DFT results

KSSeTl (Ima2), +0.75% strain applied along the [010] axis
functional: MS-PBEl
calculated band gap: 1.68 eV

CaCd$_{2}$Te$_{5}$Zn$_{2}$ (R3m), +1.5% strain applied along the [0001] axis
functional: RS-DDH
calculated band gap: 1.57 eV

ordered La$_{3}$As$_{0.5}$P$_{1.5}$ (Cm)
functional: HSE06
calculated band gap: 0.00 eV

Cd$_{2}$OSe (Pnma), with the lattice vectors of Cd$_{2}$OS
functional: r2SCAN+rVV10
remark: doubtful: it relaxed to a cell whose proportions differ from the given one's by over 8%
calculated band gap: 0.30 eV

SiZn$_{2}$ (Fm$\bar{3}$m), (001) in-plane biaxial strain of +2%, no out-of-plane cell relaxation
functional: HSE06
calculated band gap: 0.00 eV

ordered In$_{0.5}$Al$_{0.5}$P (R3m), +3% isotropic strain within the (11$\bar{2}$0) plane
functional: LDA
remark: doubtful: the result may owe much to the strain of another method's geometry
calculated band gap: 0.72 eV
expt.: In0.5Al0.5P (alloy, F-43m): smallest direct gap 2.69 eV (film, 5 K)

Ca$_{3}$Cl$_{3}$P perovskite
functional: r²SCAN
calculated band gap: 2.18 eV

CsNaCdS2 (I-4m2)
functional: HSE06
calculated band gap: 2.72 eV

Tl2CaF4 (I4/mmm)
functional: HSE06
calculated band gap: 5.12 eV

AlSeTe$_{3}$TlZn (P1)
functional: HSE06
calculated band gap: 1.06 eV

ScBiS2 (C2/c)
functional: HSE06
calculated band gap: 0.00 eV

PdV$_{8}$ (I4/mmm), P = 1.5 GPa
functional: HISS
calculated band gap: 0.00 eV

TiP2O6F2 (P-3m1), +1.5% biaxial strain in the (0001) plane
functional: TASK
calculated band gap: 3.29 eV

ordered In$_{0.5}$Al$_{0.25}$Ga$_{0.25}$S$_{0.5}$Se$_{0.5}$ (Pm)
functional: HSE06+D3
calculated band gap: 2.00 eV

AsIn$_{3}$NP (Imm2)
functional: PBEsol
calculated band gap: 0.00 eV

GeO$_{4}$Ti (I$\bar{4}$m2), -1.2% isotropic strain within the (110) plane
functional: HISS
calculated band gap: 4.93 eV